LaOH [F-43m], (110) surface, 6.0 Å film / r²SCAN / calculated smallest direct gap 3.504 eV
SrRu2O6 [P-31m], point defect Al(O), with 5.56% aluminum / DFT-LDA / calculated gap between filled and empty levels 0.000 eV
pyrochlore In2Ge2O7, point defect W(Ge), 1 in every 8 substituted / GGA-PBEsol (remark: doubtful: differences from other cells or methods may come from unequal k-meshes, smearings or other settings) / largest spin moment on one atom 0.199 μB
SrB2F8 [C2/m], Zn substituting for B, 1 in 8 / r2SCAN+D3(BJ)-ATM / net spin moment of the cell 1 μB / largest spin moment on one atom 0.213 μB
LaAgCu, (110)-oriented film, ~8 Å thick, indexed on the ordered crystal's axes, outermost La replaced by Sc / r²SCAN / work function 3.0 eV
Fe4Al3B2 [P4/mmm], Zn substituting for Al (next to 2 Al, 4 B and 8 Fe), 1 in 12 / OFR2 (remark: doubtful: it includes the strain energy of another functional's geometry) / substitution energy 1.5 eV
Sr2Sc2Bi2S [I4/mmm] / r²SCAN / volume 29 Å³/atom
Li2BaTiO4 [I-42m], point defect Vac(Ti) (q = 0), supercell size: 32 atoms, reference: pure elements / GGA-PBEsol / defect formation energy 15.3 eV
SrHfSb2 [R-3m] / revTPSS / density of states within about 0.4 eV of the Fermi level 0.253 states/eV per atom
PbGa2O4 [Fd-3m] / HSE / density 7.657 g/cm³ / mean distance to the nearest neighbour 2.083 Å / lattice constant a 8.931 Å / mean distance from Ga to its 6 nearest neighbours 2.048 Å
Rb4CdZnSn2 [C2/m] / r²SCAN / lattice constant a 8.571 Å / lattice constant b 11.38 Å / lattice constant c 6.692 Å
(1 1 0) Hg2InSe surface [C2/m], d_slab = 7.8 Å / GGA-PBEsol / ionization energy 4.7 eV
(1 1 0) HfTiTaPd surface [P4mm], d_slab = 9.1 Å / DFT-LDA (remark: doubtful: it includes the strain energy of another functional's geometry) / surface energy 2.4 J/m2
Zr3Mn3Ir3SiGe2 [Imm2] / GGA-PBEsol (remark: doubtful) / mean electron mass 1.56 m_e
Rb2AgBr3Cl [Amm2], point defect Vac(Rb) (q = 0), 28-atom supercell / MS-PBEl / density of states within about 0.4 eV of the Fermi level 0.359 states/eV per atom
ScHf4N5 [R-3m], neutral Hf vacancy (site 1 of 2), 30-atom cell, from the pure elements / r2SCAN+D3(BJ)-ATM+SOC (remark: doubtful: it includes the strain energy of another functional's geometry) / defect formation energy 1.9 eV
NbVO5 [C2/m], point defect Mo(Nb), 1 in every 6 substituted / r²SCAN (remark: doubtful: it includes the strain energy of another functional's geometry) / substitution energy 2.8 eV
TaMoN [P4/nmm], Cr substituting for Mo, 1 in 8 / HLE17 / density of states within about 0.4 eV of the Fermi level 0.337 states/eV per atom
ZrSiP2 [Pm] / r2SCAN+SOC (remark: doubtful: it includes the strain energy of another functional's geometry) / energy of formation -0.8 eV/atom
MgLaSn [P4/nmm], neutral La vacancy, 24-atom cell / r²SCAN / mean outward shift of the defect site's first shell of neighbours -0.031 Å / largest shift of a host atom 0.106 Å
(11-20) LiCrSe2 surface [R-3m], d_slab = 3.7 Å / r²SCAN (remark: doubtful) / work function 4.8 eV
Pd2NiSb6 [P-31m], (10-10) surface, 11.4 Å film / r²SCAN / density of states within about 0.2 eV of the Fermi level 0.529 states/eV per atom
LiFeMoO4Cl [P21/m], point defect In(Fe), 1 in every 4 substituted / GGA-PBEsol / density of states within about 0.4 eV of the Fermi level 0.335 states/eV per atom / spin polarisation near the Fermi level -98.04 % / net spin moment of the cell 11 μB / largest spin moment on one atom 3.258 μB
K2NaI3 [Immm], neutral Na vacancy, 30-atom cell / DD-r2SCANH (remark: doubtful) / net spin moment of the cell 1 μB
(0 0 1) YScPd surface [Pnma], d_slab = 8.3 Å / GGA-PBEsol / surface energy 1.3 J/m2
Sc4RhPd2In [R-3m], point defect In(Pd) (q = 0), supercell size: 32 atoms, reference: pure elements / GGA-PBEsol / defect formation energy 1.0 eV
ferroelectric LiTaO3 [R3c], Rh substituting for Ta, 1 in 8 / RS-DDH / calculated widest gap near the Fermi level 1.584 eV / calculated gap between filled and empty levels 0.000 eV / net spin moment of the cell 2 μB / largest spin moment on one atom 1.060 μB; vs measured: undoped LiTaO3 (R3c): band gap = 4.5 eV (UV absorption edge)
SiTe2 [C2/c], point defect Nb(Si), 1 in every 12 substituted / HSE06+D3(BJ) / net spin moment of the cell 1 μB / largest spin moment on one atom 0.787 μB
Hf2NbSnS8 [P2/m], 2D sheet, layer count 1 / r2SCAN+D3(BJ)-ATM+SOC / calculated band gap 0.0 eV
ordered PtS0.5Se1.5, 2D sheet / HISS / calculated widest gap near the Fermi level 2.419 eV / calculated gap between filled and empty levels 2.419 eV
TaNb2Al [P4/mmm] / PET-MAD-S 1.6 (machine-learned potential) / shear modulus (Hill average) 54.56 GPa / Young's modulus (Hill average) 145.9 GPa / elastic constant C11 185.7 GPa / elastic constant C12 132.8 GPa / elastic constant C13 120.3 GPa / elastic constant C33 229.0 GPa
V2Pt [I4/mmm], (101) surface, 12.9 Å film / r2SCAN+SOC / density of states within about 0.2 eV of the Fermi level 0.953 states/eV per atom